Computed values

r2SCAN+rVV10 predicts that monoclinic Ge1 Se2 Sr2 Te2 (space group P21/m) has a mean atomic volume of 30.7 Å^3/atom.
r2SCAN+rVV10 gives cubic ordered Mg0.75Zn0.25S (space group P-43m) a mean atomic volume of 21.7 Å^3/atom.
r2SCAN+rVV10 gives tetragonal Sb1 Sc5 Zn2 (space group I4/mcm) a mean atomic volume of 20.9 Å^3/atom.
r2SCAN gives orthorhombic Cs12 F28 Ir3 V1 (space group Immm) a mean atomic volume of 20.4 Å^3/atom.
Experimentally, HgAl2S4 (I-4) has a volume of 22.07 Å³/atom (diffraction). r2SCAN predicts that spinel HgAl2S4 has a mean atomic volume of 19.6 Å^3/atom.
r2SCAN predicts that tetragonal In1 Ti2 W1 (space group P4/mmm) has a mean atomic volume of 17.4 Å^3/atom.
In the lab, Fe1 O1 (R-3m) shows a volume of 10.04 Å³/atom (12 K, diffraction). HSE06 gives monoclinic Fe1 O1 (space group C2/m) a mean atomic volume of 10.2 Å^3/atom.
r2SCAN gives cubic Fe1 Ni1 V6 (space group Pm-3) a mean atomic volume of 12.4 Å^3/atom.
r2SCAN predicts that K2Te5 (space group C2/m) has a mean atomic volume of 38.1 Å^3/atom.
r2SCANh predicts that triclinic Ag7 Ga8 Na1 S8 Se8 (space group P1) has a mean atomic volume of 23.2 Å^3/atom.
r2SCANh gives tetragonal O32 Sc1 V8 Y7 (space group I-4) a mean atomic volume of 11.5 Å^3/atom.
r2SCAN gives monoclinic Ca2 O6 Ti1 W1 (space group P21/c) a mean atomic volume of 11.5 Å^3/atom.
r2SCAN+rVV10 predicts that orthorhombic Cd1 Cu2 Ge1 Se4 (space group Pmn21) has a mean atomic volume of 22.8 Å^3/atom.
r2SCAN+rVV10 gives LiSc4O5 (space group I4/m) a mean atomic volume of 10.4 Å^3/atom.
r2SCAN predicts that CaRuBi (space group P4/nmm) has a mean atomic volume of 24.2 Å^3/atom.
r2SCAN predicts that cubic In1 La4 Mg3 (space group Im-3m) has a mean atomic volume of 31.3 Å^3/atom.
r2SCAN gives orthorhombic Ge1 Zr1 (space group Pnma) a mean atomic volume of 18.8 Å^3/atom.
HSE06+D3 predicts that orthorhombic ordered CdTe0.75Se0.25 (space group Pmm2) has a mean atomic volume of 31.9 Å^3/atom.
r2SCAN+U gives rhombohedral Cr1 F6 Mo1 (space group R-3) a mean atomic volume of 12.9 Å^3/atom.
r2SCAN gives orthorhombic Ge3 Th2 (space group Immm) a mean atomic volume of 24.3 Å^3/atom.
r2SCAN gives trigonal B18 Si1 W5 (space group P3m1) a mean atomic volume of 9.1 Å^3/atom.
r2SCAN gives sulvanite-type Cu3TaSe4 a mean atomic volume of 22.8 Å^3/atom.
r2SCAN gives rhombohedral C3 Hf4 Mo1 N2 (space group R-3m) a mean atomic volume of 11.7 Å^3/atom.
r2SCAN gives hexagonal Al1 B2 Ti2 (space group P-6m2) a mean atomic volume of 12.0 Å^3/atom.
r2SCAN gives triclinic B8 C31 Cu8 N32 Rh1 (space group P1) a mean atomic volume of 15.6 Å^3/atom.
r2SCAN gives orthorhombic Al1 Fe1 Y1 (space group Imma) a mean atomic volume of 18.7 Å^3/atom.
r2SCAN+rVV10 gives Cd2GeSiP4 (space group I-4) a mean atomic volume of 21.6 Å^3/atom.
In experiments on Cs5 Hg19 (I4/m), the volume is 31.39 Å³/atom (diffraction). r2SCAN+rVV10 predicts that tetragonal Cs5 Hg19 (space group I4/m) has a mean atomic volume of 31.5 Å^3/atom.
r2SCAN+rVV10 gives orthorhombic Ba2 La2 O5 (space group Pnma) a mean atomic volume of 20.4 Å^3/atom.
r2SCAN+rVV10 gives ilmenite-type ZnSnO3 (space group R-3) a mean atomic volume of 11.3 Å^3/atom.
r2SCAN gives tetragonal Al1 Re1 (space group P4/nmm) a mean atomic volume of 14.1 Å^3/atom.
r2SCAN predicts that tetragonal Ru1 Ti2 V2 (space group I4/mmm) has a mean atomic volume of 14.8 Å^3/atom.